Computed values

Formula; Space group; experiment; Method; Result
In3RuY; Pm-3m; -; r²SCAN; states at the Fermi level 0.30 per eV per atom
Au2BaGeSe4; I222; -; r2SCAN+rVV10; "hole mass (along b) 0.26 m_e; hole mass (along c) 0.45 m_e; hole mass (along a) 1.7 m_e"
CFe2Si2Y2; C2/m; -; r²SCAN; "plasma frequency 1.43 eV; rms Fermi velocity 2.02 ×10⁵ m/s; resistivity times mean free path 52.9 ×10⁻¹⁶ Ω m²; lowest plasma frequency 1.14 eV; highest plasma frequency 1.59 eV; resistivity times mean free path along best axis 42.0 ×10⁻¹⁶ Ω m²"
Ba3Ce2Cl2O5; I4/mmm; -; r2SCAN+U; formation energy -3.2 eV/atom
LaP4ScY2; P2/m; -; r²SCAN; "shear modulus 58.2 GPa; Young's modulus 143 GPa; Poisson ratio 0.23; density 4.34 g/cm³; hydrostatic bulk modulus 86.8 GPa; universal anisotropy index 0.38"
GeLa2Pd2Sb; P-6m2; -; r²SCAN; "field gradient Vzz (La) -2.38 ×10²¹ V/m²; field gradient's asymmetry (La) 0.00; quadrupole coupling size (La) 11.9 MHz; highest NQR line (La) 2.54 MHz; field gradient Vzz (Ge) -3.72 ×10²¹ V/m²; field gradient's asymmetry (Ge) 0.00"
Fe2TaTi3; P4/mmm; -; r²SCAN; "wavelength (dip in reflectance) 440 nm; reflectance (dip in reflectance) 53 %"
NiSc; Pm-3m; -; r²SCAN; "mean Bader basin volume (Sc) 10.8 Å³; mean Bader basin volume (Ni) 20.3 Å³"
PtScSi2; Pnma; -; r²SCAN; "field gradient Vzz (Sc) 1.96 ×10²¹ V/m²; field gradient's asymmetry (Sc) 0.54; quadrupole coupling size (Sc) 10.4 MHz; highest NQR line (Sc) 2.17 MHz"
Mg2Na2O6W; C2/m; -; r²SCAN; "mean Bader charge (Na) 0.88 e; mean Bader charge (Mg) 1.76 e; mean Bader charge (W) 3.13 e; mean Bader charge (O) -1.40 e"
LaNiCuAl; R3m; -; r²SCAN; "width of hyperbolic range 0.00 eV; mean interband ε2 from 800 to 2500 nm 32"
Mg2SiO4; Fddd; "Mg2SiO4 (Pnma): longitudinal speed of sound = 8.589 km/s (295 K, Voigt-Reuss-Hill average of measured elastic constants), mean speed of sound = 5.553 km/s (measured elastic constants); Mg2SiO4 (forsterite, Pnma): Debye temperature = 760 K (single crystal, from elastic constants); Mg2SiO4 (β): transverse speed of sound = 5.73 km/s (298 K, isotropic average from elastic moduli)"; r²SCAN; "bulk over shear modulus 1.86; longitudinal sound speed 8.44 km/s; transverse sound speed 4.72 km/s; mean sound speed 5.25 km/s; Debye temperature 716 K; minimum lattice thermal conductivity 2.1 W/(m K)"
NbPdPt; Cmcm; -; r²SCAN; formation energy -0.7 eV/atom
Au3BiCa2; Pmm2; -; r²SCAN; "wavelength (dip in reflectance) 570 nm; reflectance (dip in reflectance) 37 %"
AuF6Ir; P-1; -; r²SCAN; "elastic constant (C11) 64.6 GPa; elastic constant (C12) 15.0 GPa; elastic constant (C13) 37.1 GPa; elastic constant (C22) 33.1 GPa; elastic constant (C23) 19.5 GPa; elastic constant (C33) 54.6 GPa"
Fe3NiP4; Pm; -; r²SCAN; "resistivity times mean free path along worst axis 34.9 ×10⁻¹⁶ Ω m²; spin polarisation of current 34 %"
Ba3In3Zn8; Immm; -; r²SCAN; formation energy -0.2 eV/atom
In2RuZr6; P-62m; -; r²SCAN; hydrostatic bulk modulus 103 GPa
C6H5AgN2O2S; P212121; -; r2SCAN+rVV10; "electrons per atom (filled shells, Ag 4d) 9.9; band centre from the valence band top (filled shells, Ag 4d) -1.75 eV; electrons per atom (filled shells, C 2p) 2.4; band centre from the valence band top (filled shells, C 2p) -6.02 eV; electrons per atom (filled shells, O 2p) 4.7; band centre from the valence band top (filled shells, O 2p) -3.65 eV"
C20H14ClNO2; P-1; -; r2SCAN+rVV10; volume 10 Å³/atom
C8H9NO2S; P-1; -; HSE06; calculated band gap 4.2 eV
BaIn4Pd; Cmcm; -; r²SCAN; "states at the Fermi level per eV per atom of its element (Ba 5d) 0.41; states at the Fermi level per eV per atom of its element (Pd 4d) 0.17; states at the Fermi level per eV per atom of its element (In 5s) 0.071; states at the Fermi level per eV per atom of its element (In 5p) 0.33"
Ba2MnUTe5; Cmc21; -; r2SCAN+rVV10; "sizes of spin moments (with spin-orbit coupling, Mn) 4.27 μB; sizes of spin moments (with spin-orbit coupling, U) 2.13 μB; net spin moment (with spin-orbit coupling) 6.90 μB per formula unit"
Fe3IrY2; P63/mmc; -; r²SCAN; "states at the Fermi level per eV per atom of its element (Y 4d) 0.44; states at the Fermi level per eV per atom of its element (Fe 3d) 0.51; states at the Fermi level per eV per atom of its element (Ir 5d) 0.24"
BCa2Ge2Ir2; C2/m; -; r²SCAN; "mean Bader charge (Ca) 1.43 e; mean Bader charge (Ir) -1.34 e; mean Bader charge (Ge) -0.18 e; mean Bader charge (B) 0.19 e"
Ir7Sc4Si6; Im-3m; -; r²SCAN; states at the Fermi level 0.37 per eV per atom
AlGaNi4Ti2; P4/mmm; -; r²SCAN; "plasma frequency 4.08 eV; rms Fermi velocity 3.09 ×10⁵ m/s; resistivity times mean free path 9.66 ×10⁻¹⁶ Ω m²; lowest plasma frequency 4.06 eV; highest plasma frequency 4.10 eV; resistivity times mean free path along best axis 9.65 ×10⁻¹⁶ Ω m²"
BaGaLaSe4; P21/m; -; r2SCAN+rVV10; formation energy -1.8 eV/atom
CuNiSb4; P21/c; -; r²SCAN; states at Fermi level with spin-orbit coupling 0.49 per eV per atom
InPt2Zr; P63/mmc; -; r²SCAN; "field gradient Vzz (Zr) -8.56 ×10²¹ V/m²; field gradient's asymmetry (Zr) 0.00; quadrupole coupling size (Zr) 36.4 MHz; highest NQR line (Zr) 10.9 MHz; field gradient Vzz (In) 21.2 ×10²¹ V/m²; field gradient's asymmetry (In) 0.00"
KYbP2O7·2H2O; P21/c; -; HSE06; calculated band gap 4.8 eV
Ca3Co4Ge4; I-43m; -; r²SCAN; "field gradient Vzz (Ca) -5.78 ×10²¹ V/m²; field gradient's asymmetry (Ca) 0.00; quadrupole coupling size (Ca) 5.71 MHz; highest NQR line (Ca) 1.22 MHz; field gradient Vzz (Co) 0.58 ×10²¹ V/m²; field gradient's asymmetry (Co) 0.00"